Calculated properties

r²SCAN+rVV10 predicts that inverse spinel CoGa₂O₄ (space group Imma) has a cohesive energy of 5.08 eV per atom. MS2 gives cubic Co₂MnSn (space group Fm3̄m) an energy of formation of -0.29 eV per atom. As measured, it has a formation enthalpy of -62.5 kJ/mol (give or take 0.029, at 298 K, by direct synthesis calorimetry).